DFT results

At the PET-MAD-S 1.6 (machine-learned potential) level, Al5P4As (R3m) (remark: without LO-TO splitting) shows a maximum zone-center phonon frequency (no LO-TO splitting) of 479 cm-1. At the GGA-PBEsol level, CoCrBe2 (Fm-3m) (remark: without LO-TO splitting) shows a maximum zone-center phonon frequency (no LO-TO splitting) of 562 cm-1. At the PBE+D3(BJ) level, pyrite-type CuS2 (started as P21) shows a ΔH_f of -0.2 eV atom⁻¹. According to GGA-PBEsol, V2NbTaO10 (Pm) (-1.2% biaxial strain in the (100) plane) has a lowest optical-branch frequency at the BZ center (negative for an imaginary mode) of 32.03 cm-1, an average high-frequency dielectric constant of 5.511 and a zero-frequency electronic refractive index (directional average) of 2.348. According to GGA-PBEsol, GaSc4N5 (C2/m) has a ΔH_f of -1.7 eV atom⁻¹. According to PBE+D3(BJ), VInP2I2 (P-6m2) (+1% biaxial strain in the (0001) plane, other dimensions held) has a calculated E_g of 0.0 eV. At the GGA-PBEsol level, TiNbCAl (R3m) shows a cell volume per atom of 14 A^3/atom. Measurements on CuCl (F-43m) find a volume of 19.90 Å³/atom (diffraction). At the PBE+D3(BJ)+U level, nantokite (CuCl) (started as zinc blende) shows a cell volume per atom of 19 A^3/atom. At the GGA-PBEsol level, Ru2ThGe2 (I4/mmm) (+1.6% uniaxial strain along [110], other dimensions held) (remark: without LO-TO splitting) shows a maximum zone-center phonon frequency (no LO-TO splitting) of 285 cm-1. At the GGA-PBE level, TaSSe (P-6m2) shows a density of electronic states g(E) within roughly 0.2 eV on either side of the Fermi level of 0.752 states/eV per atom. According to GGA-PBEsol, GaCr3N (Pm-3m) (on the lattice of Co3GaN) has a lowest optical-branch frequency at the BZ center (negative for an imaginary mode) of 124.6 cm-1. According to GFN1-xTB (tight binding), SnSi4C5 (I-4m2) has a harmonic average of the effective mass of holes over crystal directions of 0.787 m₀, an arithmetic mean of the Voigt and Reuss shear moduli of 119.7 GPa, a Hill Young's modulus E_H of 298.4 GPa, a C11 of 409.0 GPa and a C12 of 57.38 GPa. According to MS2, IrSe2 (P-3m1) (remark: doubtful: it includes the strain energy of another functional's geometry) has a ΔH_f of -0.2 eV atom⁻¹. According to LDA (VWN), PbPd2Lu2 (P4/mbm) has a calculated E_g of 0.0 eV. At the r²SCAN level, NiVSi (F-43m) shows a density of electronic states g(E) within roughly 0.2 eV on either side of the Fermi level of 1.103 states/eV per atom, an average Fermi velocity of 1.527 10⁵ m/s, a spin polarization P close to the Fermi level of 96.05 % and a largest local spin magnetic moment μ_spin of 0.953 μB. At the rev-vdW-DF2 level, GeZrCSn (P3m1) shows a density of electronic states g(E) within roughly 0.2 eV on either side of the Fermi level of 0.625 states/eV per atom. According to GGA-PBEsol, SnSiO4 (P2) (+2.4% biaxial strain in the (010) plane) has an electron effective mass m* of 0.47 m₀. At the PET-OMat-S (machine-learned potential) level, GaAlPAs (C2) shows a ΔH_f of -0.5 eV atom⁻¹. At the LDA level, ZrSi2O6 (C222) shows a ρ of 2.656 g/cm^3, an average distance from each atom to its closest neighbor of 1.651 angstrom, a lattice parameter a of 5.156 angstrom, a b-axis length of 9.865 angstrom, a unit-cell parameter c of 5.983 angstrom and a mean distance d_avg of the 4 nearest atoms from the Zr site of 1.939 angstrom. According to PBE+D3(BJ), ZrS2 (P42/nmc) has a cell volume per atom of 20 A^3/atom. According to PET-MAD-S 1.6 (machine-learned potential), Ru2CrLi (Fm-3m) has a cell volume per atom of 12 A^3/atom. According to LDA, SnGeN2 (R3m) (remark: doubtful: it relaxed to a cell whose proportions differ from the given one's by over 8%) has a harmonic average of the effective mass of holes over crystal directions of 0.907 m₀. At the r2SCAN+rVV10 level, Co8NbTa2Ti (R3m) (+1.6% uniaxial strain along [0001], other dimensions held) shows a magnetic moment of 0.9 μ_B/atom. According to GGA-PBE, FeCa2H6 (Fm-3m) (on the lattice of Ca2OsH6) has an arithmetic mean of the Voigt and Reuss shear moduli of 35.30 GPa, a Hill Young's modulus E_H of 82.16 GPa, a C11 of 105.6 GPa, a C12 of 8.30 GPa and a C44 of 28.42 GPa.